At the revTPSS level, Tl3NbSe4 [I-43m] shows a volume of 30.5 Å³/atom.

At the AM05 level, TiNbPt$_{4}$Al$_{2}$ [P4/mmm] shows a volume of 15.0 Å³/atom.

At the PBE+D3(BJ) level, ordered AlTe$_{0.25}$Se$_{0.5}$S$_{0.25}$ [P3] ((0001) in-plane biaxial strain of +2%) shows a lattice constant a of 6.647 Å, a lattice constant c of 16.28 Å, a density of 3.403 g/cm³, a mean distance to the nearest neighbour of 2.451 Å, a shortest distance from S to its first shell of neighbours of 2.312 Å and a longest distance from S to its first shell of neighbours of 2.358 Å.

At the DFT-PBE level, a two-dimensional structure of Mo$_{3}$S$_{4}$Te$_{2}$ (uniaxially strained by -0.8% along a shortest lattice vector) (remark: doubtful) shows an electron affinity of 3.33 eV.

At the MACE-MPA-0 (machine-learned potential) level, ordered In$_{0.5}$Al$_{0.5}$P$_{0.5}$Sb$_{0.5}$ [P3m1] shows a lowest optical phonon at the zone centre (negative if imaginary) of 53.97 cm⁻¹.

Experiment gives ScFe2 (P63/mmc) a saturation moment per atom of 0.7733 μB (powder, 4 K, magnetometry). According to DFT-PBE, ScFe$_{2}$ [Fd$\bar{3}$m] has a net magnetic moment of 0.86 μB/atom.

According to HSE06@PBE, ordered Li$_{4}$Si$_{0.5}$Ge$_{0.5}$O$_{4}$ [Amm2] (under uniaxial strain of +1.6% in the [010] direction, other dimensions fixed) has a calculated smallest direct gap of 6.354 eV.

According to DFT-PBEsol, CaPbSn$_{2}$O$_{6}$ [P4/mmm] has a volume of 13.3 Å³/atom.

At the DFT-PBEsol level, ordered Cd$_{0.4}$Zn$_{0.6}$S$_{0.6}$Se$_{0.4}$ [R3m] (uniaxial strain ε = +3% along [0001]) shows an energy relative to the unstrained cell of 5.783 meV/atom and a uniaxial stress, positive in tension of 2.854 GPa.

At the DFT (LDA) level, FeTaP2I2 [P-6m2] shows a density of states within about 0.2 eV of the Fermi level of 0.645 states/eV per atom, a spin polarisation near the Fermi level of -16.62 % and a largest spin moment on one atom of 0.944 μB.

According to LAK, a two-dimensional structure of ordered PbS$_{0.5}$Se$_{0.5}$ (remark: doubtful: it includes the strain energy of another functional's geometry) has a formation energy of -0.61 eV/atom.

According to r²SCAN+SOC, CsLi3S2 [P-3m1] has a mean electron effective mass of 0.44 m_e.

At the PBE0 level, ordered Hg$_{0.5}$Zn$_{0.5}$S$_{0.75}$Se$_{0.25}$ [P3m1] shows a calculated band gap of 1.16 eV.

According to rev-vdW-DF2, HfTiO4 [P-421m] (-0.5% uniaxial strain along [100]) has a volume of 11.4 Å³/atom.

At the DFT-PBEsol level, TlInAs2 [P4/mmm] shows a calculated band gap of 0.00 eV.

According to DFT-PBE, BaSrTiPbO$_{6}$ [Pmm2] ((001) in-plane biaxial strain of +1.6%) has a volume of 14.9 Å³/atom.

At the DFT-PBEsol level, ordered Sr$_{0.5}$Ca$_{0.5}$Cd$_{2}$Sb$_{2}$ [P$\bar{3}$m1] ((0001) in-plane biaxial strain of -0.5%) shows an energy relative to the unstrained cell of 0.514 meV/atom and a mean in-plane stress, positive in tension of -0.474 GPa.

At the DFT-PBE level, Ca$_{2}$CuAsO$_{4}$ [P4/mmm] shows a volume of 13.0 Å³/atom.

According to SevenNet-l3i5 (machine-learned potential), ordered Ge$_{0.25}$Si$_{0.75}$O$_{2}$ [C2/m] ((100) in-plane biaxial strain of +1.5%) has a volume of 8.5 Å³/atom.

In experiments on HfAl (Cmcm), the formation enthalpy is -79.79 kJ/mol (direct synthesis calorimetry). At the PET-OMat-S (machine-learned potential) level, CrB-type HfAl [Cmcm] shows a formation energy of -0.39 eV/atom.

According to DFT-PBEsol, CoNi3W8 [Pm-3m] has a volume of 15.6 Å³/atom.

At the DFT-PBE level, CaZrCSe [P3m1] shows a volume of 26.5 Å³/atom.

At the DFT-PBEsol level, ordered Au$_{2}$Ge$_{0.5}$Si$_{0.5}$Sb$_{2}$ [Amm2] (lattice fixed to that of Au$_{4}$PbSiSb$_{4}$) (remark: doubtful) shows a density of states within about 0.2 eV of the Fermi level of 0.480 states/eV per atom.

According to r²SCAN+rVV10, Ti$_{3}$IrSi$_{4}$ [Pm] has a density of states within about 0.2 eV of the Fermi level of 0.482 states/eV per atom.